V₂Sn₃SSe₉ (No. 156), on the lattice of Ta2Sn3SSe9 | DFT-PBEsol | density of states within about 0.4 eV of the Fermi level: 0.428 states/eV per atom | spin polarisation near the Fermi level: 67.61 % | largest spin moment on one atom: 1.365 μB
SnPbGe₃Si (No. 8), Cm order with 71% unlike pairs | DFT-r2SCAN | density of states within about 0.4 eV of the Fermi level: 0.061 states/eV per atom
paramontroseite VO2 (Pnma), -1.6% biaxial strain in the (010) plane | DFT-PBEsol | density of states within about 0.4 eV of the Fermi level: 0.515 states/eV per atom | spin polarisation near the Fermi level: 84.60 % | largest spin moment on one atom: 0.765 μB | energy relative to the unstrained cell: 2.876 meV/atom | mean in-plane stress, positive in tension: -2.792 GPa
NbSn2 (Fddd), -0.8% biaxial strain in the (001) plane | DFT-r2SCAN | density of states within about 0.4 eV of the Fermi level: 0.491 states/eV per atom | energy relative to the unstrained cell: 2.049 meV/atom | mean in-plane stress, positive in tension: -1.731 GPa
Mo₇Co₆ (No. 166), +3% uniaxial strain along [1-100] | DFT-HSE06 | density of states within about 0.4 eV of the Fermi level: 0.569 states/eV per atom | energy relative to the unstrained cell: 9.295 meV/atom | uniaxial stress, positive in tension: 8.245 GPa
Hf2Zr2Se7Te (Cm), at 6 GPa | r2SCAN+D3(BJ) | density of states within about 0.4 eV of the Fermi level: 0.145 states/eV per atom
Hf₂RuAl₃ (No. 194), +2.4% uniaxial strain along [11-20] | HSEsol | density of states within about 0.4 eV of the Fermi level: 0.528 states/eV per atom | energy relative to the unstrained cell: 5.557 meV/atom | uniaxial stress, positive in tension: 4.730 GPa
Cu4AlInS6 (Cm), +2% uniaxial strain along [001] | HLE17 | density of states within about 0.4 eV of the Fermi level: 0.578 states/eV per atom
NiTaF₆ (No. 123), P4/mmm order with 67% unlike pairs | DFT-r2SCAN | density of states within about 0.4 eV of the Fermi level: 0.338 states/eV per atom | spin polarisation near the Fermi level: -2.14 % | largest spin moment on one atom: 1.759 μB
Fe₂TeS₆ (No. 136) | DFT-PBEsol | density of states within about 0.4 eV of the Fermi level: 0.669 states/eV per atom | spin polarisation near the Fermi level: -15.01 % | largest spin moment on one atom: 1.279 μB
CrN (No. 139), -2% uniaxial strain along [100] | DFT-r2SCAN | density of states within about 0.4 eV of the Fermi level: 0.106 states/eV per atom | largest spin moment on one atom: 2.516 μB | energy relative to the unstrained cell: 6.203 meV/atom | uniaxial stress, positive in tension: -10.41 GPa; vs experiment: unstrained CrN (orthorhombic antiferromagnetic, Pnma): ordered moment 2.36 μB (for Cr, neutron diffraction)
CoCuO₄ (No. 109), at 4 GPa | DFT-HSE06 | density of states within about 0.4 eV of the Fermi level: 0.077 states/eV per atom | spin polarisation near the Fermi level: 55.55 % | largest spin moment on one atom: 0.923 μB
IrBiO₄ (No. 15) | BEEF-vdW | density of states within about 0.4 eV of the Fermi level: 0.625 states/eV per atom
ordered Al₀.₅In₀.₅ (No. 51) | DFT-r2SCAN | density of states within about 0.4 eV of the Fermi level: 0.437 states/eV per atom
Cu2SnTe3 (Cmc21), +2% biaxial strain in the (001) plane | DFT-r2SCAN | density of states within about 0.4 eV of the Fermi level: 0.281 states/eV per atom | energy relative to the unstrained cell: 7.028 meV/atom | mean in-plane stress, positive in tension: 1.956 GPa
Ag₁₂Al₅Ga (No. 189) | HISS | density of states within about 0.4 eV of the Fermi level: 0.232 states/eV per atom
ordered FePd₆Zn₀.₅Hg₀.₅ (No. 139), spins ferromagnetic | DFT-r2SCAN | density of states within about 0.4 eV of the Fermi level: 0.714 states/eV per atom | spin polarisation near the Fermi level: -22.02 % | largest spin moment on one atom: 3.473 μB
ZrTa₇C₄ (No. 6) | HSEsol | density of states within about 0.4 eV of the Fermi level: 0.296 states/eV per atom
ordered Hf₀.₅Ti₀.₅Nb₀.₅Ta₀.₅C₂ (No. 2) | HSE12 | density of states within about 0.4 eV of the Fermi level: 0.215 states/eV per atom
Pd₂Au₈InSn (No. 2), -1.5% biaxial strain in the (001) plane | DFT-r2SCAN | density of states within about 0.4 eV of the Fermi level: 0.309 states/eV per atom | mean in-plane stress, positive in tension: -1.510 GPa
VMo₂Si₃C₆ (No. 156) | DFT (LDA) | density of states within about 0.4 eV of the Fermi level: 0.331 states/eV per atom
Ti₂CoAl₃ (No. 194) | DFT-r2SCAN | density of states within about 0.4 eV of the Fermi level: 0.614 states/eV per atom | spin polarisation near the Fermi level: 5.51 % | largest spin moment on one atom: 0.783 μB
TaSnTeS2Se (Cm) | DFT (LDA) | density of states within about 0.4 eV of the Fermi level: 0.371 states/eV per atom
SrCaPd2CuGe3 (P1), +2% uniaxial strain along [001] | BEEF-vdW | density of states within about 0.4 eV of the Fermi level: 0.565 states/eV per atom
TaPtSi (No. 62), +0.75% biaxial strain in the (001) plane | DFT-PBEsol | density of states within about 0.4 eV of the Fermi level: 0.516 states/eV per atom | energy relative to the unstrained cell: 1.863 meV/atom | mean in-plane stress, positive in tension: 2.696 GPa
FeAl (No. 62) | DFT-r2SCAN | density of states within about 0.4 eV of the Fermi level: 0.520 states/eV per atom | spin polarisation near the Fermi level: -45.23 % | largest spin moment on one atom: 2.460 μB; vs experiment: FeAl (Pm-3m): ordered moment 0 μB (for Fe)
La₃Cu₄Sn₄ (No. 217), on the lattice of La3Cu4Ga4 | DFT-PBEsol | density of states within about 0.4 eV of the Fermi level: 0.590 states/eV per atom
Cu5Ag5Sn2 (Pmmm) | DFT-r2SCAN | density of states within about 0.4 eV of the Fermi level: 0.267 states/eV per atom
YNbSe4 (C2/c), +2.25% biaxial strain in the (100) plane, other dimensions held | DFT-PBEsol | density of states within about 0.4 eV of the Fermi level: 0.154 states/eV per atom | energy relative to the unstrained cell: 11.00 meV/atom | mean in-plane stress, positive in tension: 3.264 GPa
V₂TaIr₉ (No. 123) | TASK | density of states within about 0.4 eV of the Fermi level: 0.469 states/eV per atom
TaCoTe₂ (No. 14), at 4.5 GPa | rev-vdW-DF2 | density of states within about 0.4 eV of the Fermi level: 0.744 states/eV per atom
Au₃Al (No. 140) | DFT-PBEsol | density of states within about 0.4 eV of the Fermi level: 0.260 states/eV per atom